GGA-PBEsol run on Sc6Zr2O (C2/m), compare: mixture finished: volume in PBEsol = 20.37 Å³ per atom, formation energy in PBEsol = -0.654 eV per atom, largest moment on an atom in PBEsol = 0.00 μB
GGA-PBEsol run on PbTcO3 (Fd-3m), compare: mixture finished: volume in PBEsol = 13.59 Å³ per atom, formation energy in PBEsol = -1.323 eV per atom, largest moment on an atom in PBEsol = 0.00 μB
GGA-PBEsol run on O2Po (Fm-3m, cubic), compare: elements finished: volume in PBEsol = 13.47 Å³ per atom, formation energy in PBEsol = -1.077 eV per atom; vs experimental value: volume 15.33 Å³/atom (diffraction), formation enthalpy -60 kcal/mol (298 K)
GGA-PBEsol run on Al4CoPr2Si2 (I4/mmm, tetragonal), compare: mixture (remark: 4f levels left out) finished: volume in PBEsol = 18.81 Å³ per atom, formation energy in PBEsol = -0.609 eV per atom
GGA-PBEsol run on full-Heusler MgPd2Sb, compare: mixture finished: volume in PBEsol = 16.80 Å³ per atom, formation energy in PBEsol = -0.613 eV per atom
GGA-PBEsol run on Mg12Pt7Sr2 (P-6, hexagonal), compare: mixture finished: volume in PBEsol = 19.79 Å³ per atom, formation energy in PBEsol = -0.666 eV per atom
GGA-PBEsol run on InSb2Te4 (R-3m, rhombohedral), compare: mixture finished: volume in PBEsol = 30.60 Å³ per atom, formation energy in PBEsol = -0.154 eV per atom
GGA-PBEsol run on GaNiY2 (P21/m, monoclinic), compare: elements finished: volume in PBEsol = 21.04 Å³ per atom, formation energy in PBEsol = -0.526 eV per atom